DFT results

| Formula | Symmetry | System | Functional | Remark | Highest-frequency Γ mode without LO–TO splitting [1/cm] | experimental value |
|---|---|---|---|---|---|---|
| MgZnGe2O6 | C2/c | - | GGA-PBEsol | without LO-TO splitting | 811 | - |
| B4 magnesium oxide | - | - | PET-OMat-S (machine-learned potential) | without LO-TO splitting | 516 | MgO (rocksalt, Fm-3m): highest zone-centre phonon = 401 cm⁻¹ (powder, IR absorption) |
| NbO8Rb3 | I-42m, tetragonal | - | GGA-PBEsol | without LO-TO splitting | 913 | highest zone-centre phonon = 838 cm⁻¹ (powder, Raman) |
| Mg4TiN4 | P-43m | - | PET-MAD-S 1.6 (machine-learned potential) | without LO-TO splitting | 630 | - |
| boron nitride | P-6m2, hexagonal | +2% (0001) biaxial strain | GFN1-xTB (tight binding) | without LO-TO splitting | 1140 | unstrained BN (hexagonal, AA' stacking, P63/mmc): highest zone-centre phonon = 1367 cm⁻¹ (infrared spectroscopy) |
| B2O6PbSn | R-3, rhombohedral | - | MACE-MPA-0 (machine-learned potential) | without LO-TO splitting | 1157 | - |
| PtS2 | P-3m1 | -0.8% biaxial strain in the (0001) plane | r2SCAN+D3(BJ)-ATM | doubtful: it relaxed to a cell whose proportions differ from the given one's by over 8%; without LO-TO splitting | 348 | PtS2 (P-3m1): highest zone-centre phonon = 343 cm⁻¹ (film, Raman) |
| PtPdGe2 | Pmc21 | - | PET-OMAD-S (machine-learned potential) | without LO-TO splitting | 241 | - |
| Ga2AlP3 | I-4m2 | -2.4% biaxial strain in the (001) plane | GFN1-xTB (tight binding) | without LO-TO splitting | 403 | - |
| As3Ga4In2P3 | P3m1, trigonal | - | PET-OMat-S (machine-learned potential) | without LO-TO splitting | 343 | - |
| O8Si3Sn | P3m1, trigonal | - | MACE-MPA-0 (machine-learned potential) | without LO-TO splitting | 1193 | - |
| Ge3Si2Sn | Imm2, orthorhombic | uniaxial strain ε = -1% along [010] | SevenNet-l3i5 (machine-learned potential) | without LO-TO splitting | 347 | - |
| L12 Co3Pd | - | - | GGA-PBE | without LO-TO splitting | 229 | - |
| Co5Pd3 | Pm, monoclinic | - | MEAM (force field) | without LO-TO splitting | 314 | - |
| S5Se3Zn8 | P3m1, trigonal | - | PET-OMat-S (machine-learned potential) | without LO-TO splitting | 320 | - |
| anatase TiO2 | I41/amd | +2% biaxial strain in the (001) plane | Buckingham (force field) | without LO-TO splitting | 746 | unstrained TiO2 (anatase, I41/amd): highest zone-centre phonon = 639 cm⁻¹ (powder, Raman) |
| Ga3In3O12W | R3, rhombohedral | - | PET-OMat-S (machine-learned potential) | without LO-TO splitting | 828 | - |
| O4SiTe | Cmmm, orthorhombic | - | GGA-PBEsol | without LO-TO splitting | 753 | - |
| antifluorite magnesium plumbide | - | uniaxial strain ε = +1.5% along [001] | PET-OMat-S (machine-learned potential) | without LO-TO splitting | 195 | - |
| B2 ZrRu | Pm-3m | +2.4% biaxial strain in the (001) plane | PET-OMAD-S (machine-learned potential) | without LO-TO splitting | 165 | - |
| Ge3Sn | P6_3mc, hexagonal | +1% (0001) biaxial strain | GGA-PBEsol | without LO-TO splitting | 254 | - |
| B2 CoFe | Pm-3m | -2% biaxial strain in the (001) plane | GGA-PBE | without LO-TO splitting | 248 | - |
| CdGa4MgO8 | F-43m, cubic | - | GGA-PBEsol | without LO-TO splitting | 731 | - |
| FeIrP | Amm2 | - | MACE-MPA-0 (machine-learned potential) | without LO-TO splitting | 409 | - |
| F4MgZn | Cmmm, orthorhombic | sheared by +1.5% between the [010] and [001] axes | GGA-PBE | without LO-TO splitting | 492 | - |
| CdHgSSe | P3m1 | - | GGA-PBE | without LO-TO splitting | 232 | - |
| zinc-blende aluminum phosphide | - | - | GGA-PBEsol | without LO-TO splitting | 435 | zone-centre TO phonon = 54.5 meV, or 440 cm⁻¹ (zincblende) |
| AsBaIPb | Pmm2, orthorhombic | - | GGA-PBE | without LO-TO splitting | 162 | - |
| PbHgSTe | R3m | - | GGA-PBE | without LO-TO splitting | 175 | - |
| AsScTaZn | Pmmn, orthorhombic | - | PET-OMAD-S (machine-learned potential) | without LO-TO splitting | 316 | - |
| CdHgTe2 | P3m1 | - | Stillinger-Weber (force field) | without LO-TO splitting | 198 | - |
| Ge2HfSi | Pm, monoclinic | - | PET-OMat-S (machine-learned potential) | doubtful; without LO-TO splitting | 345 | - |